First-principles data

* sulvanite-type TaCu3Se4: r²SCAN+rVV10 density 6.45 g/cm^3, formation energy ΔE_cp relative to the most competing phases -68 meV per atom, energy of cohesion 4.51 eV/atom
* orthorhombic SiHCl3 (#62): DFT-HSE06 theoretical smallest direct gap 7.52 eV
* monoclinic Al2Bi3Te3I2Br7 (#8): rev-vdW-DF2 volume 37 Å3/atom
* rhombohedral AlLi3F6 (#146): PBE0 total magnetic moment per atom 0.0 Bohr magnetons per atom
* cubic Co3Th3Sb4 (#220): DFT-r2SCAN volume 22 Å3/atom [experiment: volume 21.93 Å³/atom (diffraction)]
* Cd3Zn2Al2Te8 (F222): DFT-r2SCAN theoretical band gap 1.6 eV
* cubic PdNiTl2Cl6 (#225): r²SCAN+rVV10 total magnetic moment per atom 0.0 Bohr magnetons per atom
* KTeF7 (Fmm2): DFT-r2SCAN total magnetic moment per atom 0.0 Bohr magnetons per atom